Benchmark for Mn23C6 (Fm-3m)

### Volume
| source | value | notes |
|---|---|---|
| DFT-r2SCAN | 10.42 Å³/atom | calculated |
| CHGNet 0.3.0 (machine-learned potential) | 9.766 Å³/atom | calculated |
| expt. | 10.25 Å³/atom | 298 K, diffraction |

### Density
| source | value | notes |
|---|---|---|
| DFT-r2SCAN | 7.34 g/cm³ | calculated |
| expt. | 7.53 g/cm³ | X-ray density |
| expt. | 7.478 g/cm³ | X-ray |